monoclinic Lu-Mn-Sn compound Lu₂MnSn₂ (space group C2/m); r2SCAN meta-GGA; average volume per atom: 23.5 Å^3/atom
Zr2CoCuSn2 (space group P3m1); r2SCAN meta-GGA; average volume per atom: 18.7 Å^3/atom
tetragonal lanthanum scandium antimonide LaScSb (space group I4/mmm); r2SCAN meta-GGA; average volume per atom: 29.0 Å^3/atom
orthorhombic copper cadmium vanadium oxide CuCdVO₄ (space group Cmcm); r2SCAN meta-GGA; average volume per atom: 12.5 Å^3/atom; vs observed: volume 12.72 Å³/atom (diffraction)